PdAuAg2 in Pmm2, -2% biaxial strain in the (001) plane / DFT (PBEsol) / mean atomic volume: 15.8 Å3/atom
L12 TiZn3 in Pm-3m / DFT (PBEsol) / mean atomic volume: 14.3 Å3/atom; vs expt.: volume 15.20 Å³/atom (diffraction)
WAl in Cmmm / DFT (PBEsol) / mean atomic volume: 15.1 Å3/atom
Sc3GaAl2N6 in Amm2 / PET-MAD-S 1.6 (machine-learned potential) / mean atomic volume: 11.8 Å3/atom